How well do first-principles methods describe C9H10BrNO (Cc)?

### Volume
| source | value | notes |
|---|---|---|
| r2SCAN+rVV10 | 10.15 Å³/atom | calculated |
| experiment | 10.74 Å³/atom | 173 K, diffraction |